{"formula": "trigonal Na₂SO₃", "sg": "P-3", "xc": "DFT (r2SCAN)", "magnetic moment [μB per atom]": 0.00}
{"formula": "Nb8MoC8", "sg": "P-31m", "xc": "DFT (PBEsol)", "magnetic moment [μB per atom]": 0.00}
{"formula": "rhombohedral strontium beryllium oxide SrBe₃O₄", "sg": "R3", "xc": "DFT (r2SCAN)", "magnetic moment [μB per atom]": 0.00}
{"formula": "normal spinel Mg₂SnO₄", "sg": "Fd-3m", "xc": "DFT (r2SCAN)", "magnetic moment [μB per atom]": 0.00}
{"formula": "Ni4AlB4", "sg": "Immm", "xc": "DFT (r2SCAN)", "magnetic moment [μB per atom]": 0.00}
{"formula": "cubic LuScPt₂ intermetallic", "sg": "Fm-3m", "xc": "DFT (PBEsol)", "magnetic moment [μB per atom]": 0.00}
{"formula": "tetragonal rhenium beryllium aluminum silicide Re₃BeAlSi₄", "sg": "P4/nmm", "xc": "DFT (r2SCAN)", "magnetic moment [μB per atom]": 0.00}
{"formula": "delafossite CuBO₂", "xc": "hybrid DFT (HSE06)", "magnetic moment [μB per atom]": 0.00}
{"formula": "hexagonal strontium platinum boride SrPt₂B", "sg": "P6₂22", "xc": "DFT (r2SCAN)", "magnetic moment [μB per atom]": 0.00}
{"formula": "rhombohedral sodium barium telluride Na₄BaTe₂", "sg": "R3m", "xc": "r2SCAN+rVV10", "magnetic moment [μB per atom]": 0.00}
{"formula": "monoclinic barium lanthanum chloride Ba₂LaCl₇", "sg": "C2/c", "xc": "r2SCAN+rVV10", "magnetic moment [μB per atom]": 0.00}
{"formula": "Ti₂GaN MAX phase", "xc": "r2SCAN+rVV10", "magnetic moment [μB per atom]": 0.00}
{"formula": "tetragonal LuPt₂Ga₂ intermetallic", "sg": "I4/mmm", "xc": "DFT (r2SCAN)", "magnetic moment [μB per atom]": 0.00}
{"formula": "cubic perovskite BaTiO₃", "xc": "r2SCAN+rVV10", "magnetic moment [μB per atom]": 0.00}
{"formula": "CsBiCdSeS2", "sg": "Cmcm", "xc": "r2SCAN+rVV10", "magnetic moment [μB per atom]": 0.00}
{"formula": "rhombohedral indium selenide In₂Se₃", "sg": "R3m", "xc": "HSE06+D3", "magnetic moment [μB per atom]": 0.00}
{"formula": "rhombohedral lanthanum iridium silicide La₂Ir₃Si", "sg": "R-3m", "xc": "DFT (r2SCAN)", "magnetic moment [μB per atom]": 0.00}
{"formula": "trigonal barium magnesium nickel hydride BaMg₂NiH₈", "sg": "P-3m1", "xc": "DFT (PBEsol)", "magnetic moment [μB per atom]": 0.00}
{"formula": "HfTiO4", "sg": "P2/c", "xc": "DFT (r2SCAN)", "magnetic moment [μB per atom]": 0.00}
{"formula": "cubic Ca₃Tb₂Si₃O₁₂", "sg": "Ia-3d", "xc": "DFT (r2SCAN)", "remark": "4f moments left out", "magnetic moment [μB per atom]": 0.00}
{"formula": "cubic PdPt₃ intermetallic", "sg": "Pm-3n", "xc": "DFT (PBE)", "magnetic moment [μB per atom]": 0.00}
{"formula": "monoclinic palladium platinum phosphide PdPtP₄", "sg": "P2₁/c", "xc": "r2SCAN+rVV10", "magnetic moment [μB per atom]": 0.00}
{"formula": "orthorhombic iron oxide FeO", "sg": "Immm", "xc": "r2SCAN+U", "remark": "the magnetic order is undecided", "magnetic moment [μB per atom]": 0.00}
{"formula": "LiNbO3-type FeGaO3", "sg": "R3c", "xc": "DFT (r2SCAN)", "magnetic moment [μB per atom]": 0.00, "measured": "FeGaO3 (orthorhombic Pc2_1n, Pna21): saturation moment per atom = 0.09 μB (ceramic, 5 K, vibrating sample magnetometry)"}